At the HSE06@PBE level, RbAlO2 (space group Fd-3m) (+1.6% biaxial strain in the (111) plane) shows a computed band gap of 4.89 eV.

At the r2SCAN level, wurtzite CdSe (space group P6₃mc, hexagonal) shows a computed band gap of 1.23 eV. Measurements on it find a band gap of 1.74 eV (300 K).

According to r²SCAN+D4, SbAl5PAs5 (space group Cm) has a computed band gap of 0.37 eV.

At the GW (G0W0@PBE) level, InGaS3 (space group Cm) (+1.5% biaxial strain in the (010) plane) shows a computed band gap of 1.75 eV. In the lab, unstrained InGaS3 (P61) shows a band gap of 2.73 eV (imaging spectroscopic ellipsometry).

At the PBEsol level, hexagonal CrNbSe₂ (space group P6̄m2, hexagonal) (+2% (101̄0) biaxial strain, out-of-plane dimension fixed) (remark: not the ground state) shows a computed band gap of 0.00 eV.

According to HSE06@PBE, tetragonal SnMgO₂ (space group P4mm, tetragonal) has a computed band gap of 2.23 eV.

According to LDA, orthorhombic Ti₂GaTlS₆ (space group Pmm2, orthorhombic) (ε_biax = +0.8% in the (001) plane) has a computed band gap of 0.00 eV.

According to HSE06, trigonal AgLaOS (space group P3m1, trigonal) has a computed band gap of 1.07 eV.

According to HSE06@PBE, rhombohedral Na₃SbS₃ (space group R3c, rhombohedral) has a computed band gap of 3.28 eV.

At the PBEsol level, trigonal MoCrN₂ (space group P3̄m1, trigonal) (ε_biax = +2.4% in the (0001) plane) (remark: doubtful) shows a computed band gap of 0.00 eV.

According to PBEsol, trigonal Al₂Mo₃Ti₃C₄ (space group P3̄m1, trigonal) (under 12 GPa) has a computed band gap of 0.00 eV.

At the PBE0 level, monoclinic TiGe₂O₆ (space group C2, monoclinic) (+2.25% (001) biaxial strain, out-of-plane dimension fixed) shows a computed band gap of 6.74 eV.

According to HSEsol, cubic TiS2 (space group Fd-3m) has a computed band gap of 0.19 eV. Measurements on TiS2 (C6 (CdI2 type), P-3m1) find an optical gap of 0.7 eV (298 K, near-stoichiometric, slightly Ti-rich).

At the PBEsol level, TiCo6Ge6 (space group P6/mmm) (-2% biaxial strain in the (11-20) plane) shows a computed band gap of 0.00 eV.

According to HSE03, trigonal BeBaS₂ (space group P3m1, trigonal) has a computed band gap of 1.92 eV.

According to PBE+D3(BJ), tetragonal Cu₂HgAgLa₄Sb₈ (space group I4̄2m, tetragonal) has a computed band gap of 0.00 eV.